Calculated properties

We ran DFT (r2SCAN) on Ni12IrCu3 (P4/mmm) and found that its mean atomic volume is 10.9 Å3/atom.

When Cs₂ZnSe₂ (Ibam, #72) is calculated with r2SCAN+rVV10, the mean atomic volume is 34.9 Å3/atom.

We ran DFT (r2SCAN) on HfTaCu (P4/nmm) and found that its mean atomic volume is 17.1 Å3/atom.

We ran DFT (r2SCAN) on Mg₃NiPd₂Ga₃ (P6̄2m, #189) and found that its mean atomic volume is 15.6 Å3/atom.

When CaLaPTe (R3m) is calculated with r2SCAN+rVV10, the mean atomic volume is 29.8 Å3/atom.

When XeF₄ (P2₁/c, #14) is calculated with r2SCAN+rVV10, the mean atomic volume is 15.7 Å3/atom.

We ran r2SCAN+rVV10 on C₁₁H₁₇Br₂InN₄OS (P1̄, #2) and found that its mean atomic volume is 10.8 Å3/atom.

When La₆CuSb₂ (P6̄2m, #189) is calculated with r2SCAN+rVV10, the mean atomic volume is 31.5 Å3/atom.

We ran DFT (r2SCAN) on ScFeIr (Imma, #74) and found that its mean atomic volume is 15.7 Å3/atom.

When CsRbI2 (P4/mmm) is calculated with r2SCAN+rVV10, the mean atomic volume is 44.2 Å3/atom.

We ran DFT (r2SCAN) on Cr₃NbS₈ (R3̄m, #166) and found that its mean atomic volume is 18.9 Å3/atom.

We ran DFT (r2SCAN) on Re₃Tc (P6₃/mmc, #194) and found that its mean atomic volume is 14.6 Å3/atom.

We ran DFT (r2SCAN) on La₂SiN₃ (Cmce, #64) and found that its mean atomic volume is 15.0 Å3/atom.

We ran DFT (r2SCAN) on Ca₃HfSi₂O₉ (P2₁/c, #14) and found that its mean atomic volume is 13.0 Å3/atom. In the lab, it shows a volume of 12.97 Å³/atom (diffraction).

We ran r2SCAN+rVV10 on C₂₂H₃₄MnN₆O₁₂ (P1̄, #2) and found that its mean atomic volume is 8.6 Å3/atom.

When La₄TcCl₅ (C2/m, #12) is calculated with r2SCAN+rVV10, the mean atomic volume is 29.9 Å3/atom.

We ran DFT (r2SCAN) on Na₃Mg₂RuO₆ (C2/m, #12) and found that its mean atomic volume is 10.6 Å3/atom.

When WMn₂Pt₉ (P4/mmm, #123) is calculated with DFT (r2SCAN), the mean atomic volume is 15.1 Å3/atom.

We ran DFT (r2SCAN) on TaFe₅Pt₆ (Cmmm, #65) and found that its mean atomic volume is 14.2 Å3/atom.

We ran DFT (r2SCAN) on KPaUO₆ (Imma, #74) and found that its mean atomic volume is 19.9 Å3/atom.

When MgCoSi₂O₆ (C2/c, #15) is calculated with r2SCAN+U, the mean atomic volume is 10.2 Å3/atom.

We ran DFT (r2SCAN) on ErAgGe (P6̄2m, #189) and found that its mean atomic volume is 20.1 Å3/atom. In experiments on ErAgGe (P-62m), the volume is 20.03 Å³/atom (diffraction).

We ran r2SCAN+rVV10 on Cr₂TaTe₆ (C2/m, #12) and found that its mean atomic volume is 27.6 Å3/atom.

We ran r2SCAN+U on NiTaO₄ (I4₁md, #109) and found that its mean atomic volume is 10.7 Å3/atom.

We ran r2SCAN+rVV10 on C₁₇H₁₄N₂O₃ (P1̄, #2) and found that its mean atomic volume is 9.0 Å3/atom.

When Zn2Fe(PO4)2·4H2O (P21/c) is calculated with r2SCAN+U, the mean atomic volume is 9.5 Å3/atom.

When Rb₂GaNp₃O₁₂ (C2/m, #12) is calculated with r2SCAN+U, the mean atomic volume is 17.1 Å3/atom.

We ran DFT (r2SCAN) on LaRhAg₂ (I4/mmm, #139) and found that its mean atomic volume is 19.9 Å3/atom.

We ran DFT (r2SCAN) on orthorhombic EuScO₃ and found that its mean atomic volume is 12.6 Å3/atom. In experiments on it, the volume is 12.59 Å³/atom (diffraction).

When Co₃OF₅ (P1̄, #2) is calculated with r2SCAN+U, the mean atomic volume is 11.2 Å3/atom.

We ran DFT (r2SCAN) on Ti₄CBi₂ (Pbam, #55) and found that its mean atomic volume is 18.5 Å3/atom.

We ran DFT (r2SCAN) on Hf₂TiCo₂Pd₂As₄ (Pm, #6) and found that its mean atomic volume is 16.3 Å3/atom.